Computed values

1. Ga5As4Sb (R3m), at 6 GPa: GFN1-xTB (tight binding) (remark: without LO-TO splitting) top zone-centre optical mode 286 1/cm
2. ScGaAlN3 (I4mm), at 7.5 GPa: DFT-PBEsol (remark: without LO-TO splitting) top zone-centre optical mode 736 1/cm
3. Al3InN3As (Pm), at 16 GPa: PET-OMAD-S (machine-learned potential) (remark: without LO-TO splitting) top zone-centre optical mode 796 1/cm
4. TiNa2Cs2Te4 (C222): PET-MAD-S 1.6 (machine-learned potential) (remark: without LO-TO splitting) top zone-centre optical mode 282 1/cm
5. Cd3In2GaP3Se3 (Cm), at 3 GPa: MACE-MPA-0+D3(BJ) (machine-learned potential) (remark: without LO-TO splitting) top zone-centre optical mode 360 1/cm
6. SnCl3Br (Pmn21), at 3 GPa: rVV10 (remark: without LO-TO splitting) top zone-centre optical mode 368 1/cm
7. ordered Ba0.25Sr0.75O (Pm-3m): HISS (remark: without LO-TO splitting) top zone-centre optical mode 318 1/cm
8. VMgCaI6 (P312), under biaxial strain of +1% in the (0001) plane: rVV10 (remark: without LO-TO splitting) top zone-centre optical mode 212 1/cm
9. YSc4N5 (I4/m): DFT-PBEsol (remark: without LO-TO splitting) top zone-centre optical mode 566 1/cm
10. niobium monoarsenide (I4_1md), under biaxial strain of +1% in the (110) plane: CHGNet 0.3.0 (machine-learned potential) (remark: without LO-TO splitting) top zone-centre optical mode 172 1/cm [measured: unstrained NbAs (body-centred tetragonal, non-centrosymmetric (C4v), I41md): highest zone-centre phonon = 275 cm⁻¹ (single crystal, 300 K, Raman spectroscopy)]
11. BeCdHg3S5 (R3m): DFT-r2SCAN (remark: without LO-TO splitting) top zone-centre optical mode 614 1/cm
12. K2NiF4-type dirubidium manganese tetrafluoride: HSE12 (remark: not the ground state; without LO-TO splitting) top zone-centre optical mode 369 1/cm